DFT results

crystal, space group, method, volume by the RPA [Å³ per atom], observed
NaBiO₂, #15, the RPA on the volume (on PBEsol's orbitals), 15.41, volume 15.60 Å³/atom (diffraction)
Na₂ThF₆, #150, the RPA on the volume (on PBEsol's orbitals), 13.16, -
Ba₂NBr, #166, the RPA on the volume (on PBEsol's orbitals), 29.02, -
K2Li4UO6, P-3m1, the RPA on the volume (on PBEsol's orbitals), 13.63, volume 13.64 Å³/atom (diffraction)
Ba2AsI, R-3m, the RPA on the volume (on PBEsol's orbitals), 41.21, -
RbScS₂, #166, the RPA on the volume (on PBEsol's orbitals), 23.85, "volume 23.98 Å³/atom (293 K, diffraction)"
Na₂Si₃TeO₁₀, #2, the RPA on the volume (on PBEsol's orbitals), 10.57, -
NaCoSnO₄, #174, the RPA on the volume (on PBEsol's orbitals), 10.59, -